1. DyHg (space group Pm-3m): PET-OMat, quasi-harmonic to first order, on a structure that the potential relaxed and DFT didn't thermal expansion coefficient along the c axis at room temperature from a machine-learned potential 15.7 ppm/°C
2. LuMnC₂ (space group #194): a learned potential, quasi-harmonic to first order, on a structure that the potential relaxed and DFT didn't thermal expansion coefficient along the c axis at room temperature from a machine-learned potential 6.9 ppm/°C
3. Zr₂CSb (space group #194): a learned potential, quasi-harmonic to first order, on a structure that the potential relaxed and DFT didn't thermal expansion coefficient along the c axis at room temperature from a machine-learned potential 9.9 ppm/°C
4. Hf₃Ir₂Si₃ (space group #63): a learned potential, quasi-harmonic to first order, on a structure that the potential relaxed and DFT didn't thermal expansion coefficient along the c axis at room temperature from a machine-learned potential 8.9 ppm/°C
5. LiLa3Sb2Te2 (space group P4/mmm): a learned potential, quasi-harmonic to first order, on a structure that the potential relaxed and DFT didn't thermal expansion coefficient along the c axis at room temperature from a machine-learned potential 12.5 ppm/°C
6. NiO (space group Fm-3m): a learned potential, quasi-harmonic to first order, on a structure that the potential relaxed and DFT didn't thermal expansion coefficient along the c axis at room temperature from a machine-learned potential 9.4 ppm/°C; vs measured: linear thermal expansion coefficient = 9.98 10⁻⁶/K (298 K, provisionally recommended instantaneous coefficient)
7. Ni₇Ga₉ (space group #164): a learned potential, quasi-harmonic to first order, on a structure that the potential relaxed and DFT didn't thermal expansion coefficient along the c axis at room temperature from a machine-learned potential 16.1 ppm/°C
8. Ba₂La₂Sb₃ (space group #199): a learned potential, quasi-harmonic to first order, on a structure that the potential relaxed and DFT didn't thermal expansion coefficient along the c axis at room temperature from a machine-learned potential 12.5 ppm/°C
9. BeB2C2 (space group Pmc21): a learned potential, quasi-harmonic to first order, on a structure that the potential relaxed and DFT didn't thermal expansion coefficient along the c axis at room temperature from a machine-learned potential 9.3 ppm/°C
10. MoCoB₄ (space group #187): a learned potential, quasi-harmonic to first order, on a structure that the potential relaxed and DFT didn't thermal expansion coefficient along the c axis at room temperature from a machine-learned potential 4.6 ppm/°C
11. SrRuPH (space group #129): a learned potential, quasi-harmonic to first order, on a structure that the potential relaxed and DFT didn't thermal expansion coefficient along the c axis at room temperature from a machine-learned potential 12.2 ppm/°C
12. HoTcB2 (space group Pnma): a learned potential, quasi-harmonic to first order, on a structure that the potential relaxed and DFT didn't thermal expansion coefficient along the c axis at room temperature from a machine-learned potential 5.8 ppm/°C
13. Zr₂HgC (space group #194): a learned potential, quasi-harmonic to first order, on a structure that the potential relaxed and DFT didn't thermal expansion coefficient along the c axis at room temperature from a machine-learned potential 7.8 ppm/°C
14. ErAlMoO6 (space group P312): PET-OMat, quasi-harmonic to first order, on a structure that the potential relaxed and DFT didn't thermal expansion coefficient along the c axis at room temperature from a machine-learned potential 5.2 ppm/°C
15. Ni₂In₃ (space group #164): a learned potential, quasi-harmonic to first order, on a structure that the potential relaxed and DFT didn't thermal expansion coefficient along the c axis at room temperature from a machine-learned potential 10.6 ppm/°C
16. Sr2Pd3Ag (space group P63/mmc): a learned potential, quasi-harmonic to first order, on a structure that the potential relaxed and DFT didn't thermal expansion coefficient along the c axis at room temperature from a machine-learned potential 15.6 ppm/°C
17. Mg2Ir5SiB2 (space group P4/mbm): a learned potential, quasi-harmonic to first order, on a structure that the potential relaxed and DFT didn't thermal expansion coefficient along the c axis at room temperature from a machine-learned potential 8.2 ppm/°C
18. ZnCoO₂ (space group #166): a learned potential, quasi-harmonic to first order, on a structure that the potential relaxed and DFT didn't thermal expansion coefficient along the c axis at room temperature from a machine-learned potential 10.9 ppm/°C; vs measured: ZnCoO2 (alloy, Fm-3m): linear thermal expansion coefficient = 14.9 10⁻⁶/K (300 to 900 K, synchrotron powder XRD)
19. MoFe2B2 (space group Pmc21): a learned potential, quasi-harmonic to first order, on a structure that the potential relaxed and DFT didn't thermal expansion coefficient along the c axis at room temperature from a machine-learned potential 5.9 ppm/°C
20. RbSr₂LuSi₂O₈ (space group #147): a learned potential, quasi-harmonic to first order, on a structure that the potential relaxed and DFT didn't thermal expansion coefficient along the c axis at room temperature from a machine-learned potential 13.8 ppm/°C
21. Sm3Er3Tl2 (space group Im-3m): a learned potential, quasi-harmonic to first order, on a structure that the potential relaxed and DFT didn't thermal expansion coefficient along the c axis at room temperature from a machine-learned potential 14.3 ppm/°C
22. Zr5BP3 (space group P63/mcm): a learned potential, quasi-harmonic to first order, on a structure that the potential relaxed and DFT didn't thermal expansion coefficient along the c axis at room temperature from a machine-learned potential 11.4 ppm/°C
23. ScNbSnB₂ (space group #156): a learned potential, quasi-harmonic to first order, on a structure that the potential relaxed and DFT didn't thermal expansion coefficient along the c axis at room temperature from a machine-learned potential 7.3 ppm/°C
24. Zr5Ge3B (space group P63/mcm): a learned potential, quasi-harmonic to first order, on a structure that the potential relaxed and DFT didn't thermal expansion coefficient along the c axis at room temperature from a machine-learned potential 10.6 ppm/°C